Computed values

crystal & symmetry & case & functional & result & observed \\
\hline
monoclinic ZnCu2SiS4 & Pc & -1.5% uniaxial strain along [100] & GGA-PBEsol & hole effective mass m_h* harmonically averaged over directions 0.682 mₑ; E_strain 1.936 meV per atom; uniaxial stress (tension positive) -2.271 GPa & - \\
BaCdSn2O6 & R32 & - & GGA-PBEsol & volume per atom 13.3 A^3/atom & - \\
GeO2 & Ama2 & - & MACE-MPA-0 (machine-learned potential) & volume per atom 17.3 A^3/atom & GeO2 (P42/mnm): volume 9.26 Å³/atom (diffraction) \\
monoclinic CdSr2GeN & P2_1/m & - & HSE & lowest zone-centre optic mode frequency (negative when imaginary) 36.40 cm-1 & - \\
orthorhombic PbNb5 & Cmmm & +1% biaxial strain in the (010) plane & MACE-MPA-0 (machine-learned potential) & volume per atom 19.2 A^3/atom & - \\
Sm2Ir3PdSi4 & P-4m2 & - & GGA-PBEsol & N(E) within ~0.2 eV of E_F 2.414 states/eV per atom; spin polarization ratio near the Fermi energy 75.00 %; max. atomic spin moment m_s 5.467 Bohr magnetons & - \\
rhombohedral Al3CrHg2O8 & R-3m & - & PET-OMat-S (machine-learned potential) & lowest zone-centre optic mode frequency (negative when imaginary) 79.03 cm-1 & - \\
PbOsF6 & R-3m & - & HSE & volume per atom 14.1 A^3/atom & - \\
hexagonal GaMn4C2As & P-6m2 & at 3 GPa & r²SCAN & cell length a 2.966 angstrom; unit-cell parameter c 11.76 angstrom; density 7.198 g cm⁻³; average nearest-neighbor distance 2.136 angstrom; smallest first-neighbour distance of carbon 1.983 angstrom; first-shell C bond distance (max.) 2.013 angstrom & - \\
orthorhombic In2NiYb & Cmcm & -3% uniaxial strain along [010] & MACE-MPA-0 (machine-learned potential) & volume per atom 21.2 A^3/atom & unstrained In2NiYb (Cmcm): volume 21.08 Å³/atom (diffraction) \\
monoclinic RuPd2CoGe8 & C2 & - & r²SCAN & density 8.184 g cm⁻³; average nearest-neighbor distance 2.513 angstrom; cell length a 5.859 angstrom; cell length b 11.41 angstrom; unit-cell parameter c 5.791 angstrom; conventional unit-cell parameter β 90.17 ° & - \\
tetragonal Pd4YCaSi2P2 & P4mm & - & r²SCAN & N(E) within ~0.2 eV of E_F 0.382 states/eV per atom & - \\
beta-acetonitrile (C2H3N) & Cmc21 & at 2 GPa & evGW0@PBEsol & theoretical direct gap E_g,dir 10.56 eV & - \\
trigonal AlGa3NAs3 & P3m1 & - & GGA-PBEsol & volume per atom 19.8 A^3/atom & - \\
orthorhombic W5NbTa2 & Cmmm & - & HSE & theoretical E_g 0.00 eV & - \\
MgZnO2 & C2/m & -3% biaxial strain in the (001) plane & r²SCAN & theoretical direct gap E_g,dir 3.066 eV & MgZnO2 (alloy, P63mc): band gap 4.5 eV (film) \\
In2Te & Cm & - & GGA-PBEsol & ΔH_f -0.13 eV/atom & In2Te (orthorhombic, Pnnm): formation enthalpy -0.276 eV/atom (298 K) \\
CrB-type VB & Cmcm & -2.25% uniaxial strain along [100], other dimensions held & PBEsol+DMFT & maximum PM-phase persistent d-shell moment 0.051 Bohr magnetons; largest instantaneous d-shell magnetic moment 1.758 Bohr magnetons; mass enhancement m*/m 1.171 & - \\
trigonal TiHfAsSb & P3m1 & P3m1 order with 25% unlike pairs & PET-OMAD-S (machine-learned potential) & volume per atom 20.1 A^3/atom & - \\
6H-ZnS & P63mc & +2% biaxial strain in the (10-10) plane & PET-OMat-S (machine-learned potential) & E_strain 6.467 meV per atom; half-trace of the in-plane stress tensor (compression negative) 2.519 GPa & - \\
monoclinic Sn2La5O12 & C2/m & - & HISS & volume per atom 15.6 A^3/atom & - \\
tetragonal CdMgSi2As4 & I-4 & - & r2SCANh & theoretical direct gap E_g,dir 2.041 eV & - \\
tetragonal Bi4AgPd3Sr2 & P-4m2 & - & mBEEF & ΔH_f -0.66 eV/atom & - \\
BaSe & P63/mmc & - & PBEsol+SOC & theoretical direct gap E_g,dir 2.332 eV & BaSe (phase not stated): smallest direct gap 3.66 eV (2 K, at X) \\